DFT results

Mn₃Cu₂Ag₃ (Immm), on the lattice of Mn3Cu2Zn3 by DFT (PBEsol) -> net magnetization 1.3 μB/atom
IrRuO₃ (Pm3̄m) by rev-vdW-DF2 (remark: doubtful) -> net magnetization 0.0 μB/atom
HfMnCoPt (Pmmm) by PBEsol+SOC -> net magnetization 0.9 μB/atom
Co₄AgIr (P4/mmm) by WC -> net magnetization 1.1 μB/atom
Co₃Cu₇ (Cm), on the lattice of Rh3Cu7 by DFT (r2SCAN) -> net magnetization 0.6 μB/atom
Ba₂MnSeO₆ (P4/mmm) by BEEF-vdW (remark: not the ground state) -> net magnetization 0.3 μB/atom
Ba₃Mn₂FeO₉ (P3m1), +0.75% biaxial strain in the (0001) plane by DFT (PBEsol) -> net magnetization 0.3 μB/atom
CoPtBr6 (C2/m), spins alternating (010) planes by rVV10 -> net magnetization 0.0 μB/atom
B20 MnSi, +1% biaxial strain in the (110) plane, other dimensions held by DFT (r2SCAN) -> net magnetization 1.0 μB/atom [experimental value: unstrained MnSi (cubic B20, P213): saturation moment per atom 0.2 μB (single crystal, SQUID magnetometry)]
Rb2KHoF6 (I4/m) by CAM-B3LYP -> net magnetization 0.4 μB/atom
Gd₃Si₇ (Cmmm) by hybrid DFT (HSE06) -> net magnetization 2.1 μB/atom
NpSe (Fm-3m) by PBEsol+SOC -> net magnetization 1.7 μB/atom